Q: What does HSE06 give for MgPbTi₂O₆ (I4mm, no. 107)?
A: The theoretical electronic band gap is 3.4 eV.

Task: estimate the HSE06@PBE result for substitutional N on the O site (N(O)) (next to 2 Hf) in GeHf₂O₆ (C222, no. 21) (4.17% N).
Answer: theoretical maximum gap around the Fermi energy 2.278 eV, theoretical energy gap between occupied and unoccupied states 2.275 eV, net μ_spin per cell 1 μB and maximum local spin moment 0.272 μB

Q: What does PET-MAD-S 1.6 (machine-learned potential) give for Mo₃AlC₂ MAX phase?
A: The B0 is 207 GPa.

Task: estimate the HSE06 result for a (112̄0) slab of InScO₃ (P3m1, no. 156) (10.1 Å film).
Answer: theoretical lowest direct band-gap energy E_dir 3.023 eV

Task: estimate the PET-OMAD-S (machine-learned potential) result for a neutral Si-on-Ge antisite (Si(Ge)) (site 4 of 4) in ordered Ge₀.₈Si₀.₂ (P1̄, no. 2) (30-atom cell, Ge-rich).
Answer: E_f 0.0 eV

Task: estimate the rev-vdW-DF2 result for Al substituting for Ge (site 5 of 5) in Sn3Ge5CSi3 (P3m1) (6.67% Al).
Answer: a 4.005 Å, cell parameter along the c axis 19.89 Å, doped-site bond distance d_avg, averaged over the 4 nearest neighbours 2.504 Å and change in cell volume per atom 0.433 %

Q: What does SevenNet-l3i5+D3(BJ) (machine-learned potential) give for a neutral S vacancy in a sheet of InGaSSe (36-atom cell, from the pure elements)?
A: The E_f is 1.6 eV.

Task: estimate the PET-MAD-S 1.6+D3(BJ) (machine-learned potential) result for ordered In₀.₅Ga₀.₅Se (R3m, no. 160).
Answer: mean atomic volume 27 A^3/atom

Q: What does PBE give for substitutional As on the C site (As(C)) in Si₇C (P4̄3m, no. 215) (1 in 4)?
A: The substitution energy is -1.5 eV.

Task: estimate the HSE06@PBE result for a (1 1 0) slab of rubidium fluorosilicate (Rb₂SiF₆) (Fm3̄m, no. 225) (9.2 Å film).
Answer: theoretical lowest direct band-gap energy E_dir 8.642 eV

Q: What does PBE+D3(BJ) give for the (110) surface of rock-salt LiCl (Fm-3m) (20.0 Å film)?
A: The valence band maximum below the vacuum level is 6.8 eV.

Q: What does PBEsol give for a (0 1 0) slab of ordered In₀.₂₅Al₀.₇₅As (Cm, no. 8) (6.1 Å film)?
A: The conduction band minimum below the vacuum level is 5.0 eV.

Q: What does PBE give for the neutral B interstitial (Bᵢ) in Hf₂GaSb₃ (P4̄m2, no. 115) (24-atom cell, from the pure elements) (remark: doubtful: it includes the strain energy of another functional's geometry)?
A: The E_f is 1.5 eV.

Q: What does r2SCAN give for Sn5GeN8 (Pm)?
A: The ρ is 5.840 g/cm³, the nearest-neighbor distance averaged over all atoms is 1.977 Å, the a is 8.645 Å, the unit cell dimension b is 3.376 Å, the cell parameter along the c axis is 8.724 Å and the conventional unit cell angle β is 119.6 °.

Task: estimate the PBE result for substitutional P on the C site (P(C)) in Si₄GeC₃ (P4̄3m, no. 215) (1 in 12).
Answer: substitution energy -0.8 eV

Q: What does r2SCAN+rVV10 give for a neutral W-on-Ni antisite (W(Ni)) in nickel(II) tungstate (NiWO₄) (P2/c, no. 13) (24-atom cell) (remark: not the ground state)?
A: The net μ_spin per cell is 7.969 μB.

Task: estimate the PBEsol result for a (100)-oriented slab of AuAl (about 13 Å thick, with Pb for the outermost Al) (remark: doubtful).
Answer: average DOS within approximately ±0.2 eV of the Fermi level 0.357 states/eV per atom

Q: What does PBEsol give for the (110) surface of SnPbS2 (P4/mmm) (5.8 Å film)?
A: The valence band maximum below the vacuum level is 4.3 eV.

Q: What does PBEsol give for a (1 0 0) slab of CrB-type calcium monosilicide (Cmcm, no. 63) (11.2 Å film)?
A: The average DOS within approximately ±0.2 eV of the Fermi level is 0.542 states/eV per atom.

Task: estimate the PBE result for the (100) surface of WGeSi (I4mm) (8.1 Å film).
Answer: work function 4.8 eV

Task: estimate the r2SCAN+rVV10 result for a 2D sheet of antimony triselenide (Sb₂Se₃) (Pnma, no. 62) (2 layers).
Answer: theoretical lowest direct band-gap energy E_dir 1.087 eV
As measured, bulk Sb2Se3 (orthorhombic, Pnma) has a smallest direct gap of 1.17 eV (298 K).

Q: What does PBE give for substitutional As on the O site (As(O)) (site 4 of 4) in Hf₂TiSnO₈ (P2, no. 3) (1 in 32)?
A: The a is 5.559 Å, the unit cell dimension b is 5.578 Å, the cell parameter along the c axis is 6.149 Å, the doped-site bond distance d_avg, averaged over the 3 nearest neighbours is 2.602 Å and the change in cell volume per atom is 1.942 %.

Task: estimate the r2SCAN+rVV10 result for a (112̄0) slab of ordered Mg₀.₅Cd₀.₅S (P3m1, no. 156) (12.2 Å film).
Answer: theoretical electronic band gap 2.8 eV

Task: estimate the PBE+D3(BJ) result for CuSnO2 (P4mm).
Answer: mean atomic volume 16 A^3/atom

Q: What does PBE give for ordered Sb₂Se₀.₅Te₂.₅ (P1, no. 1)?
A: The a is 4.286 Å, the unit cell dimension b is 7.428 Å and the cell parameter along the c axis is 10.80 Å.

Task: estimate the HSE06@PBE result for a (1 1 0) slab of 3C-silicon carbide (20.1 Å film, hydrogen-capped).
Answer: theoretical lowest direct band-gap energy E_dir 2.535 eV
As measured, bulk SiC (cubic, F-43m) has a smallest direct gap of 6.0 eV (300 K).

Q: What does HSE06 give for AlGaS3 (R3c)?
A: The theoretical electronic band gap is 2.4 eV.

Q: What does PBE give for PtCoO2 (R-3m)?
A: The theoretical electronic band gap is 0.0 eV.
When it is measured, the band gap is 0 eV (delafossite 3R, metallic, no gap).

Task: estimate the PBE result for substitutional Zn on the Cu site (Zn(Cu)) (next to 8 Ni and 4 Sn) in Ni₃AgCu₂Sn₂ (Cmmm, no. 65) (12.5% Zn).
Answer: a 8.147 Å, unit cell dimension b 14.17 Å, cell parameter along the c axis 4.044 Å, doped-site bond distance d_avg, averaged over the 12 nearest neighbours 2.712 Å and change in cell volume per atom 0.743 %

Q: What does MACE-MPA-0 (machine-learned potential) give for a (1 0 0) slab of Na₂La₂Sb₂O (Imm2, no. 44) (4.7 Å film)?
A: The γ_surf is 0.5 J m-2.

Q: What does PBEsol give for a neutral Al monovacancy (V(Al)) (site 1 of 3) in Ag₂Al₅ (R3̄m, no. 166) (28-atom cell, Al-rich)?
A: The E_f is 0.9 eV.

Q: What does SevenNet-l3i5 (machine-learned potential) give for substitutional F on the O site (F(O)) (next to 3 Mg and 1 Zn) in MgZn₂O₃ (P3m1, no. 156) (1 in 12)?
A: The substitution energy is -0.1 eV.